Simulation summary

crystal & space group & case & functional & remark & result & lab value \\
\hline
CsBaBr$_{3}$ & Pnma & - & LDA & without LO-TO splitting & ω$_{max}$(Γ) 147 cm-1 & - \\
SnSi$_{3}$C$_{2}$Ge$_{2}$ & Pmm2 & +1.5% strain applied along the [010] axis & PBEsol & - & calculated band gap 0.00 eV & - \\
fcc Pt & - & - & GFN1-xTB (tight binding) & - & volume per atom 17.3 Å3/atom & volume = 15.08 Å³/atom (diffraction) \\
Hf$_{2}$Si$_{3}$C$_{5}$ & R3m & - & MACE-MPA-0 (machine-learned potential) & - & lowest optical phonon frequency at Γ (imaginary shown as negative) 17.75 cm-1 & - \\
CoAg$_{2}$Cu & Pmm2 & pressure: 3 GPa & PBEsol & - & unit cell dimension a 2.645 Å; length of lattice vector b 4.408 Å; c lattice constant 4.690 Å; ρ 10.27 g/cc; mean NN distance 2.613 Å; shortest Co nearest-neighbour distance 2.618 Å & - \\
TaNbRu$_{6}$ & P4/mmm & under biaxial strain of -0.8% in the (001) plane & LDA & doubtful & strain-induced change in total energy 2.418 meV/atom & - \\
La$_{2}$FeAlO$_{6}$ & P4/mmm & - & LAK & - & density of states at the Fermi level 0.057 states/eV per atom; spin polarisation in the vicinity of the Fermi level -17.49 %; highest spin moment of any atom 3.988 Bohr magnetons & - \\
Sb$_{3}$B$_{5}$N$_{8}$ & Pmm2 & pressure: 1 GPa & LDA & - & mean density of states in a window of roughly ±0.4 eV centred on E$_{F}$ 0.314 states/eV per atom & - \\